With r2SCAN, we obtain for Ti3SiC2 (space group P63/mmc) an electrical resistivity at 300 K of 18.8 micro-ohm cm. In experiments on it, the resistivity is 22 μΩ cm (295 K).

With r2SCAN, we obtain for Rh3Sn2Bi (space group P-62m) an electrical resistivity at 300 K of 16.8 micro-ohm cm.